Simulation summary

Hf5TaVC3 (space group P3m1), at 4.5 GPa by DFT (r2SCAN) → N(E) within ~0.2 eV of E_F 0.393 states/eV per atom, spin polarization P close to the Fermi level 17.21 %, largest atomic spin magnetic moment 1.981 μB
Ca2IrNi3P4 (space group P-4m2), at 16 GPa by DFT-PBEsol → N(E) within ~0.2 eV of E_F 0.458 states/eV per atom
PtPdHgIn (space group Pmmm) by WC → N(E) within ~0.2 eV of E_F 0.434 states/eV per atom, average Fermi velocity 6.800 10⁵ m/s
V6Ni3Pt (space group Amm2), at 8 GPa by DFT-PBEsol → N(E) within ~0.2 eV of E_F 0.940 states/eV per atom
Ag2Ni (space group P-3m1) by WC → N(E) within ~0.2 eV of E_F 0.694 states/eV per atom, average Fermi velocity 4.396 10⁵ m/s
tetragonal diiron boride by vdW-DF-cx → N(E) within ~0.2 eV of E_F 0.784 states/eV per atom, spin polarization P close to the Fermi level -20.49 %, largest atomic spin magnetic moment 1.909 μB [observed: ordered moment = 1.9 μB (tetragonal CuAl2-type, for Fe)]
IrNiAg3Pt2 (space group Cm) by DFT (r2SCAN) → N(E) within ~0.2 eV of E_F 0.689 states/eV per atom, spin polarization P close to the Fermi level -33.41 %, largest atomic spin magnetic moment 1.032 μB
MgPt2Ga (space group Fm-3m) by LAK → N(E) within ~0.2 eV of E_F 0.410 states/eV per atom, average Fermi velocity 8.499 10⁵ m/s